First-principles data

Q: What does r2SCAN+rVV10 give for TlTeS (space group P21)?
A: The mean atomic volume is 31.6 Å³/atom.

Task: estimate the r2SCAN+U result for orthorhombic perovskite CrYbO3.
Answer: mean atomic volume 10.7 Å³/atom

Q: What does r²SCAN give for BaNb2O6 (space group Pmma)?
A: The mean atomic volume is 14.1 Å³/atom.
Experimentally, BaNb2O6 (P21/c) has a volume of 13.86 Å³/atom (diffraction).

Q: What does r²SCAN give for ZnK4F6 (space group R-3c)?
A: The mean atomic volume is 16.4 Å³/atom.

Task: estimate the r²SCAN result for Al4FeY (space group Pmma).
Answer: mean atomic volume 17.1 Å³/atom

Task: estimate the r2SCAN+rVV10 result for SnZn3Cs2P4 (space group C222).
Answer: mean atomic volume 25.0 Å³/atom

Task: estimate the r²SCAN result for Ni5Mg2B4 (space group C2/m).
Answer: mean atomic volume 10.4 Å³/atom

Q: What does r²SCAN give for ScIr2Si2 (space group I4/mmm)?
A: The mean atomic volume is 15.6 Å³/atom.